Computed values

According to DFT (r2SCAN), Sr₂Pd₃CuSi₄ (space group P4̄m2) has an atomic volume of 18.3 Å³ per atom.
According to DFT (r2SCAN), La₆ZnGa (space group I4/mmm) has an atomic volume of 32.6 Å³ per atom.
According to DFT (r2SCAN), CmPo₂O₅Br (space group I4/mmm) has an atomic volume of 16.4 Å³ per atom.
According to r2SCAN+rVV10, Cs₄H₂IBr (space group P2/m) has an atomic volume of 41.0 Å³ per atom.
According to r2SCAN+U, TiVO₄ (space group P1) has an atomic volume of 11.3 Å³ per atom.
According to DFT (r2SCAN), K₄NaPu₃O₈ (space group R3̄m) has an atomic volume of 16.7 Å³ per atom.
At the DFT (r2SCAN) level, Hf₄TiIn (space group C2/m) shows an atomic volume of 21.2 Å³ per atom.
At the DFT (r2SCAN) level, Sr₂Ag₃Sn (space group Cm) shows an atomic volume of 26.6 Å³ per atom.
At the DFT (r2SCAN) level, Y₂ScAlS₆ (space group R3) shows an atomic volume of 21.8 Å³ per atom.
At the DFT (r2SCAN) level, Mg₆NiIn₂ (space group P6̄2m) shows an atomic volume of 20.6 Å³ per atom.
According to r2SCAN+U, NaTlNpF₆ (space group P3̄1c) has an atomic volume of 20.0 Å³ per atom.
At the r2SCAN+rVV10 level, Cs₂TcICl₅ (space group I4mm) shows an atomic volume of 31.6 Å³ per atom.
At the r2SCAN+rVV10 level, C₄H₁₃N₃NiO₆V₂ (space group P1̄) shows an atomic volume of 9.4 Å³ per atom.
At the r2SCAN+rVV10 level, C12H8F2N2 (space group P21/c) shows an atomic volume of 9.6 Å³ per atom. In experiments on C12H8F2N2 (P21/c), the volume is 9.99 Å³/atom (100 K, diffraction).
According to DFT (r2SCAN), LiNpMo₂O₈ (space group C2) has an atomic volume of 13.0 Å³ per atom.
At the r2SCAN+rVV10 level, HgUI₆ (space group P1̄) shows an atomic volume of 42.0 Å³ per atom.
According to DFT (r2SCAN), LiAgPdCl₆ (space group P4₂nm) has an atomic volume of 22.3 Å³ per atom.
According to DFT (r2SCAN), Mn₂PdN (space group Pmmn) has an atomic volume of 12.2 Å³ per atom.
At the DFT (r2SCAN) level, Sr2PdHfO6 (space group Fm-3m) shows an atomic volume of 12.9 Å³ per atom.
At the DFT (r2SCAN) level, Zr3NiIr2Ga3 (space group P-62m) shows an atomic volume of 16.6 Å³ per atom.
According to DFT (r2SCAN), La₄Sn₂Si (space group C2/m) has an atomic volume of 32.3 Å³ per atom.
At the DFT (r2SCAN) level, Y₄As₂PSe (space group P2/m) shows an atomic volume of 24.0 Å³ per atom.
At the DFT (r2SCAN) level, SrPbSiO₄ (space group P2₁2₁2₁) shows an atomic volume of 14.7 Å³ per atom. As measured, it has a volume of 14.49 Å³/atom (293 K, diffraction).
At the DFT (r2SCAN) level, La₃CoCu₂ (space group Pnma) shows an atomic volume of 24.4 Å³ per atom.